{"compound": "CsCl-type AlCo", "method": "DFT (PBE)", "elastic constant C44 [GPa]": 141.3, "Poisson's ratio (Hill average)": 0.246, "longitudinal speed of sound in a polycrystal [km/s]": 7.280, "transverse speed of sound in a polycrystal [km/s]": 4.223, "elastic Debye temperature [K]": 616.4, "experimental value": "Debye temperature 630 K (calorimetric, adiabatic low-temperature calorimetry)"}
{"compound": "TaNbCo4", "space_group": "P-6m2", "method": "SevenNet-0 (machine-learned potential)", "elastic constant C44 [GPa]": 38.43, "Poisson's ratio (Hill average)": 0.391, "longitudinal speed of sound in a polycrystal [km/s]": 5.081, "transverse speed of sound in a polycrystal [km/s]": 2.148, "elastic Debye temperature [K]": 309.4}
{"compound": "barium strontium titanium oxide Ba2SrTi3O9", "space_group": "No. 164", "method": "SevenNet-l3i5 (machine-learned potential)", "elastic constant C44 [GPa]": 92.99, "Poisson's ratio (Hill average)": 0.249, "longitudinal speed of sound in a polycrystal [km/s]": 7.254, "transverse speed of sound in a polycrystal [km/s]": 4.194, "elastic Debye temperature [K]": 591.7}
{"compound": "gold indium oxide AuInO2", "space_group": "No. 166", "method": "MACE-MPA-0 (machine-learned potential)", "elastic constant C44 [GPa]": 27.90, "Poisson's ratio (Hill average)": 0.345, "longitudinal speed of sound in a polycrystal [km/s]": 4.142, "transverse speed of sound in a polycrystal [km/s]": 2.016, "elastic Debye temperature [K]": 270.1}